First-principles data

At the hybrid DFT (HSE06) level, CsCuO in Cmcm shows a theoretical least direct gap of 2.25 eV.
According to r2SCAN+rVV10, tetragonal Cs₂AgI₂Cl₄ in I4/mmm, no. 139 has a theoretical least direct gap of 0.70 eV.
According to hybrid DFT (HSE06), tetragonal Sr₂PtH₄ in I4/mmm, no. 139 has a theoretical least direct gap of 1.88 eV.
At the DFT (r2SCAN) level, trigonal Mg₃Sb₂ shows a theoretical least direct gap of 1.75 eV.
At the r2SCAN+rVV10 level, monoclinic SbCH₃Cl₂ in Pm, no. 6 shows a theoretical least direct gap of 3.19 eV.
At the hybrid DFT (HSE06) level, rhombohedral Al₇Se₁₀ in R32, no. 155 shows a theoretical least direct gap of 2.99 eV and a density of 3.64 g/cm³.
According to HSEsol, rhombohedral LuInN₂ in R-3m, no. 166 has a theoretical least direct gap of 2.99 eV, a density of 10.42 g/cm³ and an energy above competing phases of 92 meV/atom.
At the r2SCAN+U level, triclinic ZnCo(PO₄)(OH) in P-1, no. 2 shows a theoretical least direct gap of 3.58 eV.
As measured, K2ThF6 (hexagonal, P-62m) has a density of 4910 kg/m³, or 4.91 g/cm³. At the PBE0 level, trigonal K₂ThF₆ in P-31m, no. 162 shows a theoretical least direct gap of 9.31 eV, a density of 3.75 g/cm³ and an energy above competing phases of 71 meV/atom.
At the DFT (r2SCAN) level, tetragonal CsPaOCl₄ in P4/mcc, no. 124 (spin-paired calculation) shows a theoretical least direct gap of 3.27 eV.
At the r2SCAN+U level, monoclinic Rb₂NiO₃ in C2/m, no. 12 shows a theoretical least direct gap of 0.99 eV.
According to r2SCAN+rVV10, monoclinic Eu₂BS₃Br in Cc, no. 9 has a theoretical least direct gap of 0.53 eV.
According to r2SCAN+rVV10, orthorhombic CsYGeS₄ in P2₁2₁2₁, no. 19 has a theoretical least direct gap of 2.95 eV.
According to hybrid DFT (HSE06), ThZrO4 in C2/c has a theoretical least direct gap of 6.21 eV, a density of 7.93 g/cm³ and an energy above competing phases of 43 meV/atom.
At the hybrid DFT (HSE06) level, monoclinic Y(SeO₃)F in P2₁/m, no. 11 shows a theoretical least direct gap of 5.70 eV, a density of 3.88 g/cm³ and an energy above competing phases of -18 meV/atom.
When PbV2O6 (Pnma) is measured, the band gap is 2.6 eV. According to hybrid DFT (HSE06), monoclinic PbV₂O₆ in C2/m, no. 12 has a theoretical least direct gap of 3.39 eV.
According to DFT (r2SCAN), orthorhombic SrUV₂O₆ in Pmn2₁, no. 31 has a theoretical least direct gap of 0.40 eV.
At the DFT (PBE) level, tetragonal K₃TaTe₄ in P-42₁c, no. 114 shows a theoretical least direct gap of 1.31 eV.
According to DFT (PBE), KAuSe in Cmcm has a theoretical least direct gap of 1.99 eV.
According to hybrid DFT (HSE06), SrMg2As2 in P-3m1 has a theoretical least direct gap of 2.38 eV.
According to hybrid DFT (HSE06), hexagonal TlLuS₂ in P6₃/mmc, no. 194 has a theoretical least direct gap of 3.03 eV.
According to DFT (PBE), cubic AlB₄O₆N in F-43m, no. 216 has a theoretical least direct gap of 6.69 eV.
At the hybrid DFT (HSE06) level, cristobalite-type BPO4 in I-4 shows a theoretical least direct gap of 9.91 eV.
According to r2SCAN+U, monoclinic Sr₂CoO₄ in P2₁, no. 4 has a theoretical least direct gap of 1.94 eV.
At the r2SCANh level, cubic CuB₆S₃ in F4₁32, no. 210 shows a theoretical least direct gap of 1.94 eV, a density of 2.84 g/cm³ and an energy above competing phases of 28 meV/atom.
According to hybrid DFT (HSE06), tetragonal CsCuHgSe₂ in I-4m2, no. 119 has a theoretical least direct gap of 1.36 eV.
According to hybrid DFT (HSE06), cubic RbLi₂Sb in Fm-3m, no. 225 has a theoretical least direct gap of 2.12 eV.
According to hybrid DFT (HSE06), ZrB6O9Te2 in P321 has a theoretical least direct gap of 1.19 eV.
At the hybrid DFT (HSE06) level, CsNbCl6 in F-43m shows a theoretical least direct gap of 3.34 eV.
At the hybrid DFT (HSE06) level, tetragonal CsBH₄S₄ in P4/n, no. 85 shows a theoretical least direct gap of 5.36 eV.
At the r2SCAN+U level, monoclinic KCrV₂O₇ in P2/c, no. 13 shows a theoretical least direct gap of 1.89 eV.
At the r2SCANh level, triclinic AgAl₃S₅ in P1, no. 1 shows a theoretical least direct gap of 4.02 eV, a density of 3.02 g/cm³ and an energy above competing phases of 12 meV/atom.